compound, symmetry, system, measured, theory, remark, top optical phonon [cm⁻¹]
BiSbSe3, -, "sheet, +2.25% biaxial strain in its plane", -, PET-OMAD-S+D3(BJ) (machine-learned potential), without LO-TO splitting, 204
BiVO4, Cmmm, -, "BiVO4 (monoclinic scheelite (clinobisvanite), C2/c): highest zone-centre phonon = 826 cm⁻¹ (powder, Raman spectroscopy)", DFT-PBE, without LO-TO splitting, 666
rhombohedral GeTe, -, [11-20] axis strained uniaxially by +1%, "unstrained GeTe (rhombohedral, R3m): highest zone-centre phonon = 140 cm⁻¹ (A1 mode, Raman)", PET-MAD-S 1.6 (machine-learned potential), without LO-TO splitting, 147
hcp Re, "P6_3/mmc, No. 194", [1-100] axis strained uniaxially by +0.8%, -, PET-OMat-S (machine-learned potential), without LO-TO splitting, 114
trigonal Cd2AsI, "P3m1, No. 156", -, -, PET-OMAD-S+D3(BJ) (machine-learned potential), without LO-TO splitting, 225
monoclinic ordered Ga0.625Al0.375P0.5As0.5, "Cm, No. 8", -, -, GFN1-xTB (tight binding), without LO-TO splitting, 398
orthorhombic ordered Sn0.5Si0.5O2, "Cmmm, No. 65", -, -, DFT-PBE, without LO-TO splitting, 802
alpha-Hf, -, -, -, DFT-PBEsol, without LO-TO splitting, 106
ZnO, F-43m, -, "ZnO (P63mc): highest zone-centre phonon = 552 cm⁻¹ (the silent B1 mode, at 10 K, by inelastic neutron scattering, on a single crystal)", DFT-PBEsol, without LO-TO splitting, 385
B1 NaBr, -, -, "NaBr (Fm-3m): highest zone-centre phonon = 135 cm⁻¹ (film, far-infrared transmission)", DFT-PBEsol, without LO-TO splitting, 136
CuAu-type NaBi, -, P = 1 GPa, -, DFT-r2SCAN, without LO-TO splitting, 176
trigonal ordered Ga0.5Al0.5As0.5Sb0.5, "P3m1, No. 156", -, -, CHGNet 0.3.0 (machine-learned potential), without LO-TO splitting, 228
monoclinic potassium yttrium cadmium chloride KYCd2Cl8, "Cm, No. 8", -, -, PET-OMAD-S+D3(BJ) (machine-learned potential), without LO-TO splitting, 315
cubic ordered Sn0.5Ge0.5, "F-43m, No. 216", P = 1.5 GPa, -, DFT (LDA), without LO-TO splitting, 240
Y4Al4Ge3Si, Amm2, -, -, PET-MAD-S 1.6 (machine-learned potential), without LO-TO splitting, 316
GeSe, -, "atomically thin sheet, strained +1.5% along both in-plane axes", -, PET-OMat-S (machine-learned potential), without LO-TO splitting, 235
Ca8ZnCdO10, R-3m, -, -, MACE-MPA-0 (machine-learned potential), without LO-TO splitting, 517
monoclinic ordered Sc0.25Ga0.25Al0.5N, "Pm, No. 6", -, -, MACE-MPA-0 (machine-learned potential), without LO-TO splitting, 669
tetragonal ordered Sc0.6In0.4N, "I4/mmm, No. 139", -, -, PET-MAD-S 1.6 (machine-learned potential), without LO-TO splitting, 620
monoclinic ordered Hf0.25Zr0.75N, "C2/m, No. 12", -, -, PET-MAD-S 1.6 (machine-learned potential), without LO-TO splitting, 499
orthorhombic ordered Ge0.5Si0.5O2, "Cmmm, No. 65", with the lattice vectors of SnSiO4, -, DFT-PBE, without LO-TO splitting, 692
rhombohedral ZnAlPS, "R3m, No. 160", -, -, PET-OMAD-S (machine-learned potential), without LO-TO splitting, 454
HfZrO4, P-4m2, -2% uniaxial strain along [001], -, DFT-PBEsol, without LO-TO splitting, 677
monoclinic hafnium platinum sulfide HfPtS4, "P2/m, No. 10", ε_biax = +1.5% in the (100) plane, -, PBE+D3(BJ), without LO-TO splitting, 341